Computed values

Task: estimate the PBEsol+D3 result for ordered GaSe0.25S0.75 [P3m1] (biaxial ε∥ = +1.5%, (0001) plane).
Answer: volume 22 Å³/atom

Task: estimate the DFT-PBEsol result for Ba2PbO4 [Pbam].
Answer: volume 18 Å³/atom
When Ba2PbO4 (I4/mmm) is measured, the volume is 17.44 Å³/atom (diffraction).

Q: What does DFT-PBEsol give for Cu2GaAlO4 [P-3m1] (+1% uniaxial strain along [11-20])?
A: The volume is 10 Å³/atom.

Task: estimate the WC result for CSi7 [P3m1].
Answer: volume 18 Å³/atom

Task: estimate the DFT-PBEsol result for SrHfO3 [R3m] (remark: doubtful).
Answer: volume 14 Å³/atom

Q: What does SevenNet-l3i5 (machine-learned potential) give for Pd2GeSi [Pmn21]?
A: The volume is 16 Å³/atom.

Q: What does DFT (LDA) give for AgF [Pm-3m] (+2% biaxial strain in the (001) plane)?
A: The volume is 13 Å³/atom.
Experiment gives unstrained AgF (Fm-3m) a volume of 14.89 Å³/atom (diffraction).

Task: estimate the SevenNet-0 (machine-learned potential) result for BiAlPAs [Pmm2].
Answer: volume 27 Å³/atom

Task: estimate the PET-OMat-S+D3(BJ) (machine-learned potential) result for ScAlO3 [C2/m] (-2.25% uniaxial strain parallel to [100]).
Answer: volume 11 Å³/atom
Experiment gives unstrained ScAlO3 (Pnma) a volume of 9.30 Å³/atom (diffraction).

Q: What does DFT-PBE give for Sn2Si3CGe4 [R3m] (biaxial ε∥ = +1.5%, (0001) plane)?
A: The volume is 23 Å³/atom.

Task: estimate the MACE-MPA-0 (machine-learned potential) result for In2AlAsSb2 [P3m1].
Answer: volume 32 Å³/atom

Q: What does PET-MAD-S 1.6 (machine-learned potential) give for Pt4S4SeTe3 [R3m]?
A: The volume is 24 Å³/atom.

Task: estimate the GFN1-xTB (tight binding) result for TiVCN [P4/mmm].
Answer: volume 9 Å³/atom

Q: What does DFT (r2SCAN) give for O'3-NaNiO2 (biaxial ε∥ = -2.4%, (001) plane)?
A: The volume is 9 Å³/atom.
Experimentally, unstrained NaNiO2 (C2/m) has a volume of 9.98 Å³/atom (diffraction).

Q: What does PET-OMat-S (machine-learned potential) give for TlCl [Cmcm]?
A: The volume is 33 Å³/atom.
As measured, TlCl (Pm-3m) has a volume of 29.68 Å³/atom (diffraction).

Task: estimate the DFT-PBE result for ordered Si0.5Ge0.25Sn0.25 [R3m].
Answer: volume 25 Å³/atom

Q: What does PET-OMat-S (machine-learned potential) give for ordered Ge1.5Si1.5N4 [R3] (biaxial ε∥ = +2%, (10-10) plane)?
A: The volume is 11 Å³/atom.

Task: estimate the DFT (r2SCAN) result for InGaSTe [Fmmm] (pressure: 1 GPa).
Answer: volume 27 Å³/atom

Task: estimate the PBE+D3(BJ) result for GaBNAs [P-6m2] (+2% uniaxial strain parallel to [11-20]).
Answer: volume 16 Å³/atom

Task: estimate the PBE+D3 result for MgAlCH [P4/mmm].
Answer: volume 10 Å³/atom

Q: What does PET-OMAD-S+D3(BJ) (machine-learned potential) give for kesterite Cu2ZnSnSe4 [I-4] (-0.75% biaxial strain in the (001) plane)?
A: The volume is 22 Å³/atom.
In the lab, unstrained Cu2ZnSnSe4 (I-42m) shows a volume of 22.93 Å³/atom (diffraction).

Task: estimate the DFT (LDA) result for ordered InP0.5As0.5 [P3m1].
Answer: volume 26 Å³/atom

Task: estimate the PET-OMAD-S (machine-learned potential) result for CuPt-ordered GaP0.5As0.5.
Answer: volume 21 Å³/atom

Q: What does revTPSS give for YInN2 [R-3m]?
A: The volume is 14 Å³/atom.

Task: estimate the PBE+U result for LiEuSb [Pnma].
Answer: volume 27 Å³/atom

Task: estimate the DFT-PBEsol result for Mg2ZnSn2 [P2/c].
Answer: volume 23 Å³/atom

Task: estimate the DFT (LDA) result for ScTaO4 [Pc].
Answer: volume 10 Å³/atom

Q: What does MACE-MPA-0 (machine-learned potential) give for PtNi5Ge2Si4 [Pm] (biaxial ε∥ = +1.5%, (010) plane)?
A: The volume is 13 Å³/atom.

Task: estimate the CHGNet 0.3.0 (machine-learned potential) result for La2WO6 [I-42m] (biaxial ε∥ = +2%, (001) plane).
Answer: volume 17 Å³/atom
Measurements on unstrained La2WO6 (Pmn21) find a volume of 15.04 Å³/atom (298 K, diffraction).

Task: estimate the PET-OMAD-S (machine-learned potential) result for Si2GeSb4 [P21/m].
Answer: volume 31 Å³/atom

Q: What does DFT (r2SCAN) give for RuCo3Si8 [R-3m] (pressure: 2.5 GPa)?
A: The volume is 13 Å³/atom.

Q: What does EAM (force field) give for TiMo [Cmmm] (pressure: 4 GPa) (remark: doubtful: it relaxed to a cell whose proportions differ from the given one's by over 8%)?
A: The volume is 16 Å³/atom.